| crystal | symmetry | case | method | remark | result | measured |
|---|---|---|---|---|---|---|
| Ta2V3MoC6 | P3m1, trigonal | - | PET-OMAD-S (machine-learned potential) | - | lowest optical-branch frequency at the BZ center (negative for an imaginary mode) 68.22 cm⁻¹ | - |
| ZrAgTeSe | R3m, rhombohedral | - | LAK | - | N(E) within ~0.2 eV of E_F 0.540 states/eV per atom; mean Fermi speed 3.974 10⁵ m/s | - |
| GaP (gallium(III) phosphide) | P-6m2, hexagonal | - | PBE+D3(BJ) | - | volume per atom 17.2 Å³ per atom | GaP (F-43m): volume 20.24 Å³/atom (diffraction) |
| PbAs2S4 | Pnma, orthorhombic | under biaxial strain of +0.75% in the (010) plane | DFT-PBE | - | longest S–neighbour distance in the first coordination sphere 2.519 angstrom; strain perpendicular to the (010) plane -0.182 % | - |
| CsHgSbSe3 | Cmc21 | +1% biaxial strain in the (100) plane | DFT (LDA) | - | electron effective mass 0.20 m_0 | - |
| Si2GeN4 | P1 | +1% uniaxial strain along [010], other dimensions held | DFT-r2SCAN | - | lowest optical-branch frequency at the BZ center (negative for an imaginary mode) 153.3 cm⁻¹; mean high-frequency relative permittivity 4.274; long-wavelength index of refraction (isotropic average) 2.067 | - |
| NbMoNi6 | P-6m2, hexagonal | - | r2SCAN+rVV10 | doubtful: it includes the strain energy of another functional's geometry | ΔE_f -0.14 eV atom⁻¹ | - |
| ZnAl2SnO6 | P-3m1 | +2% biaxial strain in the (0001) plane | PBE+D3(BJ) | - | lattice parameter along the a axis 3.175 angstrom; cell parameter along the c axis 12.97 angstrom; theoretical density 4.900 g/cm^3; mean nearest-neighbor separation 1.911 angstrom; shortest bond length from Zn to its first coordination sphere 2.137 angstrom; longest Zn–neighbour distance in the first coordination sphere 2.137 angstrom | - |
| AgCuBr2 | P3m1, trigonal | - | PET-OMat-S (machine-learned potential) | - | volume per atom 26.8 Å³ per atom | - |
| Sb (elemental antimony) | Pm-3m, cubic | under 3 GPa | rSCAN | - | volume per atom 28.2 Å³ per atom | Sb (Pm-3m) at ambient pressure: volume 31.55 Å³/atom (diffraction) |
| InBN2 | P-4m2 | +0.5% uniaxial strain along [110] | DFT-PBE | - | E_strained − E_unstrained 0.148 meV per atom; uniaxial stress (+ tensile, − compressive) 1.031 GPa | - |
| As2Te3 | - | sheet, +2.4% biaxial strain in its plane | HSE06@PBE | - | E_vac − E_VBM 5.13 eV | - |
| Hf3Ti6Fe4As | P63/mmc, hexagonal | - | DFT-PBE | - | ΔE_f -0.30 eV atom⁻¹ | - |
| cubic antiperovskite Ca3SbN | - | - | PET-OMat-S (machine-learned potential) | - | lowest optical-branch frequency at the BZ center (negative for an imaginary mode) 104.2 cm⁻¹ | - |
| AgCuAl2 | R3m, rhombohedral | - | PET-OMat-S (machine-learned potential) | - | lowest optical-branch frequency at the BZ center (negative for an imaginary mode) 68.17 cm⁻¹ | - |
| Al2NP | P3m1 | -1% biaxial strain in the (0001) plane | PBEsol+D3(BJ) | - | E_strained − E_unstrained 2.248 meV per atom; mean in-plane stress (negative in compression) -2.465 GPa | - |